| Formula | Symmetry | Theory | Calculated bandgap [eV] | lab value |
|---|---|---|---|---|
| monoclinic K10MgSc8GeS20 | P2, no. 3 | HSE06 hybrid DFT | 1.75 | - |
| triclinic CsK2Si2NH4F20 | P1, no. 1 | r2SCAN meta-GGA | 4.17 | - |
| Co2Ni | Pnma | DFT (PBEsol) | 0.00 | - |
| cubic Sr3Ti4Si16N28 | P-43m, no. 215 | r2SCAN meta-GGA | 0.00 | - |
| cubic CoCu7 | Fm-3m, no. 225 | r2SCAN meta-GGA | 0.00 | - |
| monoclinic NbO2F | Cc, no. 9 | DD-RSH-CAM with spin-orbit coupling | 5.22 | NbO2F (alloy, Pm-3m): band gap 3.1 eV (diffuse reflectance) |
| cubic Ta4Si3 | I-43d, no. 220 | r2SCAN meta-GGA | 0.00 | - |
| monoclinic La4GdO7 | Cm, no. 8 | HSE06 hybrid DFT | 1.22 | - |
| CaGa2WTe6 | P1 | r2SCAN meta-GGA | 0.00 | - |
| monoclinic Be2B2O5 | C2, no. 5 | r2SCANh | 7.85 | - |
| hexagonal Lu2ZnO4 | P63/mmc, no. 194 | r2SCAN meta-GGA | 1.81 | - |
| orthorhombic Li3FeN2 | Ibam, no. 72 | HSE06 hybrid DFT | 3.12 | - |